Simulation summary

Compound & Symmetry & Case & Method & Remark & Calculated band gap [eV] & lab value \\
\hline
In3AlPN3 & P3m1 & - & HSE12s & - & 0.0 & - \\
ordered Al$_{0.5}$In$_{0.5}$P$_{0.25}$As$_{0.25}$Sb$_{0.5}$ & Fmm2, no. 42 & -1% uniaxial deformation along [100] & r²SCAN & - & 0.5 & - \\
ScAgPtZn & F$\bar{4}$3m, no. 216 & lattice parameters set to ScRhPtZn values & r²SCAN & - & 0.0 & - \\
RbLi2O3 & Imm2, No. 44 & - & mBJ & - & 5.1 & - \\
La3Ni2Au & P4/mmm & - & HSE & - & 0.0 & - \\
InHgF$_3$ & Pm$\bar{3}$m, no. 221 & - & DD-r²SCANH & doubtful: the step to a band edge, which was taken from another method's bands, may not hold here & 4.4 & - \\
ordered ZrS$_{1.25}$Se$_{0.75}$ & Cm, no. 8 & - & HSE06+D3(BJ) & - & 0.8 & - \\
ordered Mg$_{0.6}$Zn$_{0.4}$Se$_{0.4}$Te$_{0.6}$ & R3m, no. 160 & - & LDA+U & - & 0.9 & - \\
ordered Ga$_{0.5}$Al$_{0.5}$Sb & Pmm2, no. 25 & - & HSE & - & 1.3 & - \\
ZrWS$_2$Te$_2$ & P3m1, no. 156 & - & optB88-vdW & - & 0.0 & - \\
Cs$_2$MgPbS$_4$ & I$\bar{4}$2m, no. 121 & - & HSE & - & 2.6 & - \\
ordered Sr$_{0.5}$Ca$_{0.5}$O$_2$ & C2, no. 5 & +3% equibiaxial strain in (001), other strain components zero & rSCAN & - & 3.3 & - \\
In3Al2Sb2As3 & R3m & -2% uniaxial strain along [1-100] & r²SCAN+D3(BJ)-ATM & - & 0.0 & - \\
Ba2TiOS3 & Immm & on the lattice of Ba2HfOS3 & DD-PBE0 & - & 1.8 & - \\
Ba$_2$HgO$_2$Br$_2$ & C2/m, no. 12 & - & DSH & - & 6.2 & - \\
PdB & Cmcm, no. 63 & - & HSE & - & 0.0 & - \\
Al$_2$NP & Pmc2$_1$, no. 26 & -4.5% uniaxial deformation along [010] & SCAN & - & 1.3 & - \\
Sc$_4$AsS$_3$ & I4/mmm, no. 139 & - & GGA-PBEsol & - & 0.0 & - \\
ordered Si$_{0.3}$Ge$_{0.7}$ & R3m, no. 160 & (0001)-plane biaxial strain: +2% & r²SCAN & - & 0.4 & - \\
ordered Sc$_{0.4}$Ga$_{0.6}$N & Imm2, no. 44 & lattice parameters set to Sc$_2$Al$_3$N$_5$ values & DD-r²SCANH & - & 4.1 & - \\
ordered Mg$_{0.6}$Cd$_{0.4}$Se & I$\bar{4}$m2, no. 119 & lattice parameters set to Mg$_3$Hg$_2$Se$_5$ values & vdW-DF-cx & - & 1.5 & - \\
rock-salt strontium sulfide & Fm$\bar{3}$m, no. 225 & - & GGA-PBEsol & - & 2.3 & band gap 4.1 eV (298 K) \\
ordered CuGa$_{0.5}$Al$_{0.5}$O$_2$ & P$\bar{6}$m2, no. 187 & - & TASK & - & 2.1 & CuGa0.5Al0.5O2 (alloy, R-3m): band gap 2.84 eV (optical absorption) \\
ordered Cs$_{1.5}$K$_{0.5}$Se & P$\bar{4}$m2, no. 115 & - & vdW-DF & - & 1.6 & - \\